Calculated properties

[r2SCAN] Ag2Ba2F2SeTe [P4mm, tetragonal], S_Se, 1 out of 4: computed widest gap near the Fermi level = 1.790 eV, computed gap between filled and empty levels = 1.790 eV
[HSE06] HgS3TeZn3 [Cm, monoclinic], neutral Vac_S (site 3 of 3), 32-atom simulation cell: computed widest gap near the Fermi level = 1.055 eV, computed gap between filled and empty levels = 1.055 eV
[LDA] Cd3PbS4 [Pm, monoclinic], Br_S (next to 3 Cd), 1 out of 16: computed widest gap near the Fermi level = 1.008 eV, computed gap between filled and empty levels = 0.000 eV
[MN12-SX] Rb2ThPbS4 [P2/m]: computed widest gap near the Fermi level = 2.490 eV, computed gap between filled and empty levels = 2.490 eV
[r2SCAN] hexagonal cadmium telluride: computed widest gap near the Fermi level = 1.211 eV, computed gap between filled and empty levels = 1.211 eV [experiment: CdTe (P63mc): band gap = 1.47 eV (film, UV-Vis absorption)]
[HSE06] Na2H4NiSe2O10 [P-1], P substituting for O (site 4 of 5), 1 in 20: computed widest gap near the Fermi level = 1.844 eV, computed gap between filled and empty levels = 1.844 eV, net spin moment of the cell = 5 μB, largest spin moment on one atom = 1.782 μB
[HSE06] Fe3NbO14Si2Sr3 [P321, trigonal] (remark: not the ground state): computed widest gap near the Fermi level = 3.741 eV, computed gap between filled and empty levels = 3.741 eV, largest spin moment on one atom = 4.011 μB [experiment: ordered moment = 3.87 μB (for Fe, 1.8 K, neutron powder diffraction)]
[r2SCAN+D3(BJ)] InPS2Se2 [P1], Zn substituting for In, 1 in 6: computed widest gap near the Fermi level = 2.210 eV, computed gap between filled and empty levels = 0.000 eV
[HSE06] mullite-type Al4Bi2O9, Hg_Al (6-fold site), 1 out of 8 (remark: doubtful: the run may have ended in a false, metastable or unconverged electronic or spin state): computed widest gap near the Fermi level = 2.620 eV, computed gap between filled and empty levels = 0.000 eV, net spin moment of the cell = 0.000 μB, largest spin moment on one atom = 0.000 μB
[GW (G0W0@r2SCAN)] AgZn2InS4 [I-42m], Sb substituting for Zn, 1 in 10: computed widest gap near the Fermi level = 1.104 eV, computed gap between filled and empty levels = 0.897 eV [experiment: undoped Ag0.5In0.5ZnS2 (alloy): optical gap = 1.95 eV (solid solution of ZnS and AgInS2)]
[HSE06] GaIn3SSe3, Zn_Ga (next to 1 In, 1 S and 2 Se) in a sheet, 1 out of 4: computed widest gap near the Fermi level = 1.009 eV, computed gap between filled and empty levels = 0.873 eV, net spin moment of the cell = 1 μB, largest spin moment on one atom = 0.151 μB
[DSH] NaAlPO4F [C2/c], neutral F vacancy, 48-atom cell (remark: doubtful): computed widest gap near the Fermi level = 4.427 eV
[LDA] inverse perovskite Ba3OSi, S_O, 1 out of 8: computed widest gap near the Fermi level = 0.411 eV, computed gap between filled and empty levels = 0.411 eV [experiment: undoped Ba3OSi (orthorhombic inverse perovskite, Pnma): band gap = 0.62 eV (ceramic, 300 K, diffuse reflectance)]
[LDA] scheelite-type strontium molybdate, Co_Mo, doped with 12.5% cobalt: computed widest gap near the Fermi level = 1.294 eV, computed gap between filled and empty levels = 0.000 eV
[HSE06] CdZn6Te7 [R3m], Cl substituting for Te (site 6 of 7), 14.3% Cl: computed widest gap near the Fermi level = 0.698 eV, computed gap between filled and empty levels = 0.000 eV
[r2SCAN] Nb4SnSe8 [F-43m]: computed widest gap near the Fermi level = 0.231 eV, computed gap between filled and empty levels = 0.000 eV